Computed values

Task: estimate the PET-OMAD-S (machine-learned potential) result for Na2PtS2 (Immm).
Answer: average volume per atom 19.7 Å^3/atom

Task: estimate the rVV10 result for CuHSe (P-1).
Answer: average volume per atom 17.6 Å^3/atom

Task: estimate the Stillinger-Weber (force field) result for CdHgSeTe (R3m).
Answer: average volume per atom 30.8 Å^3/atom

Task: estimate the r²SCAN result for Ti2CrFe (Fm-3m) (remark: doubtful).
Answer: average volume per atom 13.8 Å^3/atom

Task: estimate the r²SCAN result for CaZrN2 (R-3m) (-0.5% isotropic strain within the (0001) plane).
Answer: average volume per atom 13.2 Å^3/atom

Task: estimate the PBEsol result for Na2PbHgCl6 (R3) (+1.5% uniaxial strain along [1-100]).
Answer: average volume per atom 26.7 Å^3/atom

Task: estimate the PBEsol result for Sc2ZnGa (P4/mmm).
Answer: average volume per atom 18.0 Å^3/atom

Task: estimate the HSE06 result for hexagonal Gd2O3.
Answer: average volume per atom 14.2 Å^3/atom
As measured, Gd2O3 (Ia-3) has a volume of 15.70 Å³/atom (diffraction).

Task: estimate the PBEsol result for A15 Ta3Sn.
Answer: average volume per atom 18.2 Å^3/atom
In experiments on it, the volume is 18.36 Å³/atom (diffraction).

Q: What does HSE12s give for ScPt2Ag (I4/mmm)?
A: The average volume per atom is 16.5 Å^3/atom.

Task: estimate the PBEsol result for ordered Sn0.25Ge0.625Si0.125 (P3m1) ([0001] axis strained uniaxially by -3%).
Answer: average volume per atom 24.8 Å^3/atom

Q: What does r²SCAN give for NbAu4 (C2/m)?
A: The average volume per atom is 17.4 Å^3/atom.